Within PBE+D3, AlGa3O6 (space group R3) (-1% (0001) biaxial strain) is found to have an effective mass of electrons of 0.27 mₑ.
trigonal Te (+0.75% axial strain in the [11-20] direction) was studied in DFT (LDA) (remark: doubtful: the gap is so narrow that the bands may be crossed or inverted), where its calculated direct gap Eg,dir equals 0.065 eV. When unstrained Te (hexagonal, P3121) is measured, the band gap is 0.33 eV.
InN (space group Fm-3m) (in the YN lattice) was studied in DFT (LDA) (remark: doubtful), where its mean density of states in a window of roughly ±0.2 eV centred on EF equals 0.134 states/eV per atom.
Within mBJ, ScInAlN3 (space group P3m1) (-2.25% (10-10) biaxial strain) is found to have a hole effective mass (harmonic mean over directions) of 0.772 mₑ.
Within DFT (LDA), CuBr (space group P63/mmc) (remark: doubtful: it includes the strain energy of another functional's geometry) is found to have an energy relative to the Pa-3 phase of 24.91 meV per atom.
GeSi3O8 (space group Immm) (under 6 GPa) was studied in DFT-PBEsol, where its cell length a equals 5.441 Å, its b lattice parameter equals 5.942 Å, its c lattice constant equals 5.987 Å, its D_calc equals 4.888 g cm⁻³, its mean nearest-neighbor separation equals 1.771 Å and its shortest O nearest-neighbour distance equals 1.755 Å.
Pb2SSe (space group P3m1) was studied in TPSS, where its calculated direct gap Eg,dir equals 1.304 eV. In experiments on PbS0.5Se0.5 (alloy, Fm-3m), the band gap is 0.33 eV (300 K).
rutile WO2 (space group P42/mnm) was studied in PBEsol+U, where its total DOS at the Fermi energy equals 0.221 states/eV per atom.